{"formula": "CoPd₃Pt₃", "sg": "R3m", "case": "treated as non-magnetic", "xc": "PBEsol", "volume per atom [Å³/atom]": 14.2}
{"formula": "FeCo₂Ga₃", "sg": "P4/mmm", "case": "+3% biaxial strain parallel to (001)", "xc": "MVS", "remark": "doubtful: the cells may be in different spin or electronic states, so their differences needn't come from the stated change", "magnetic moment [μB per atom]": 0.49}
{"formula": "Co₄PtAl₅", "sg": "P4/mmm", "xc": "PBEsol", "electronic DOS in a window of about ±0.2 eV centered on the Fermi energy [states/eV per atom]": 0.355}
{"formula": "mawsonite (Cu₆Fe₂SnS₈)", "xc": "PBEsol", "remark": "not the ground state", "volume per atom [Å³/atom]": 17.1, "observed": "volume = 18.22 Å³/atom (diffraction)"}